Simulation summary

According to DFT-PBE, Ti3AlB (space group Pm-3m, cubic) has a density of 3.870 g/cm³, a mean distance to the nearest neighbour of 2.312 Å, a lattice constant a of 4.269 Å and a mean distance from the B site to its 6 nearest neighbours of 2.135 Å. According to revPBE, high quartz (silica) (+1.6% biaxial strain in the (11-20) plane, other dimensions held) has a computed smallest direct gap of 5.696 eV. When unstrained SiO2 (P42/mnm) is measured, the optical gap is 8.75 eV (single crystal, 290 K, optical absorption threshold). According to DFT-PBE, KPd2O3 (space group R-3m, rhombohedral) (+0.5% biaxial strain in the (0001) plane) has an energy relative to the unstrained cell of 0.376 meV/atom and a mean in-plane stress, positive in tension of 0.782 GPa. According to DFT-HSE06, cubic germanium telluride (space group Fm-3m, cubic) has a computed smallest direct gap of 0.340 eV. According to PBE+D3(BJ), CdZn3O4 (space group P4mm, tetragonal) has an energy of formation of -0.9 eV/atom. At the vdW-DF level, Fe4S3Te (space group P4mm, tetragonal) (+1% biaxial strain in the (001) plane) shows a computed band gap of 0.0 eV. At the revTPSS level, In4TeSeS2 (space group P3m1, trigonal) (+1% biaxial strain in the (0001) plane) shows a computed band gap of 0.3 eV. According to MEAM (force field), rock-salt TiN (space group Fm-3m) (-1.2% uniaxial strain along [111]) (remark: without LO-TO splitting) has a top optical phonon of 481 cm-1. At the rev-vdW-DF2 level, CaSn2ZnO4 (space group P4mm, tetragonal) shows a computed band gap of 1.5 eV. According to DFT-PBEsol, K3TeF (space group Pm-3m) (+1.2% biaxial strain in the (001) plane) has a density of 3.022 g/cm³, a mean distance to the nearest neighbour of 2.836 Å, a shortest distance from F to its first shell of neighbours of 2.596 Å, a longest distance from F to its first shell of neighbours of 2.642 Å and a strain normal to the (001) plane of -0.559 %. At the DFT-r2SCAN level, Ti3HfCN3 (space group R3m) (+4.5% biaxial strain in the (0001) plane, other dimensions held) shows a density of states within about 0.2 eV of the Fermi level of 0.399 states/eV per atom, an energy relative to the unstrained cell of 75.21 meV/atom and a mean in-plane stress, positive in tension of 23.74 GPa. According to MS2, CaSrZr2O6 (space group Cmmm, orthorhombic) has a hole mass (harmonic mean over directions) of 1.272 m_e.